Computed values

r2SCAN gives CaPtGe [P213] a mean atomic volume of 22.4 Å3/atom. Measurements on CaPtGe (Pnma) find a volume of 19.59 Å³/atom (diffraction).
HSE06 predicts that NaC [No. 71] has a mean atomic volume of 17.7 Å3/atom. Measurements on it find a volume of 18.05 Å³/atom (diffraction).
r2SCAN gives HfTiCu3 [No. 129] a mean atomic volume of 14.6 Å3/atom.
PET-MAD-S 1.6 (machine-learned potential) gives Sc2Hf3N4 [No. 164] a mean atomic volume of 12.7 Å3/atom.
HSE06 gives SnGeTe2S2 [No. 5] a mean atomic volume of 33.0 Å3/atom.
r2SCAN+D3(BJ)-ATM gives HfTa2WSi2 [No. 42] a mean atomic volume of 16.0 Å3/atom.
r2SCAN predicts that Zn2Cr3AlSe8 [No. 166] has a mean atomic volume of 20.9 Å3/atom.
HSE06 gives MgGaAlSe2STe [No. 1] a mean atomic volume of 26.3 Å3/atom.
MACE-MPA-0 (machine-learned potential) gives Hf6Zn4InPb [No. 139] a mean atomic volume of 19.6 Å3/atom.
MACE-MPA-0 (machine-learned potential) predicts that Co2PtNiCu4 [No. 156] has a mean atomic volume of 12.3 Å3/atom.
PET-MAD-S 1.6 (machine-learned potential) gives Au2Ag7Ga2 [No. 12] a mean atomic volume of 17.5 Å3/atom.
MACE-MPA-0 (machine-learned potential) predicts that Y2CuAgSe4 [No. 6] has a mean atomic volume of 25.3 Å3/atom.
PBEsol gives YCu4 [No. 139] a mean atomic volume of 14.9 Å3/atom.
r2SCAN gives HfCu2Al [P63/mmc] a mean atomic volume of 15.0 Å3/atom.
r2SCAN predicts that BaSr3Au2O [Immm] has a mean atomic volume of 30.2 Å3/atom.
r2SCAN gives MgS [No. 136] a mean atomic volume of 23.5 Å3/atom. Measurements on MgS (Fm-3m) find a volume of 17.61 Å³/atom (diffraction).